First-principles data

formula  space group  system  measured  theory  volume per atom [Å^3/atom]
tetragonal Pb5STe4  I4/mmm  at 1 GPa  -  GFN1-xTB (tight binding)  28.4
rhombohedral Na3AuI4  R-3m  -  -  r2SCAN+D3(BJ)-ATM  31.4
body-centered cubic strontium  -  +1.6% biaxial strain in the (001) plane  unstrained Sr (Fm-3m): volume 56.32 Å³/atom (diffraction)  PET-MAD-S 1.6 (machine-learned potential)  56.0
rhombohedral GaAl4P5  R3m  -  -  GFN1-xTB (tight binding)  21.6
trigonal CdSnSb2  P3m1  +1% uniaxial strain along [0001]  -  PBE+rVV10L  35.8
monoclinic tungstia  P21/c  -  volume 13.22 Å³/atom (diffraction)  PET-OMAD-S (machine-learned potential)  13.7
orthorhombic Fe2CoPd  Pmmm  -1% biaxial strain in the (010) plane  -  GGA-PBEsol  12.1
monoclinic Co4GeSi3  P21  +1.5% uniaxial strain along [001]  -  GGA-PBEsol  11.0